Computed values

Calculations on BaGa2SiS6 [P1] (temperature: 300, grain: 20) with GGA-PBEsol yield a lattice thermal conductivity along c at 300 K by the Boltzmann equation in PBEsol of 0.96 W/(m K). With r²SCAN+rVV10, from the Fermi surface, we obtain for cubic Cu₃GeH [Pm3̄m, cubic] a mean plasma frequency of 7.70 eV. Calculations on orthorhombic Mn₈Ge [Fmmm, orthorhombic] with r²SCAN+DMFT at 600 K with a fixed double counting, paramagnetic, with an assumed rate for phonons yield a resistivity at 600 K by DMFT of 156 μΩ cm and a paramagnet's Seebeck coefficient at 600 K by DMFT of -1 μV/K. With HSE06+D3, we obtain for rhombohedral CdMgTeSe [R3m, rhombohedral] a calculated least direct gap of 1.92 eV, a density of 4.86 g/cm³ and an energy above competing phases of 109 meV/atom. Calculations on defect chalcopyrite cadmium gallium telluride [I4̄, tetragonal] with r²SCAN+rVV10 yield a shear modulus of 18 GPa and a Young's modulus of 46 GPa. With r²SCAN, we obtain for hexagonal Al₃NiY₃Ge₂ [P6̄2m, hexagonal] a volume of 19 Å³ per atom. Experiment gives it a volume of 19.31 Å³/atom (diffraction). Calculations on monoclinic W₇FeLi₁₁O₂₈ [Cm, monoclinic] with r²SCAN+U yield a bulk modulus of 66 GPa. Calculations on tetragonal Cu₄La₃As₄O₂ [I4/mmm, tetragonal] with Meep, on r²SCAN yield a wire-grid extinction ratio at 365 nm of 22.4 dB and a wire-grid transmittance at 365 nm of 65 %. With r²SCAN, we obtain for orthorhombic GaFe₅ [Cmmm, orthorhombic] a volume of 12 Å³ per atom. Calculations on monoclinic CaSr₂SbO₆ [P2₁/c, monoclinic] with r²SCAN yield a net magnetic moment of 0.1 μB per atom. With r²SCAN with the gap of HSE06, with independent particles, we obtain for Ba2SrTi2O7 [I4/mmm] a film's extinction coefficient k at 633 nm of 0.00 and a film's refractive index n at 633 nm of 2.21. Calculations on Zn2GeTe4 [I-4] with r²SCAN+rVV10 yield a volume of 30 Å³ per atom.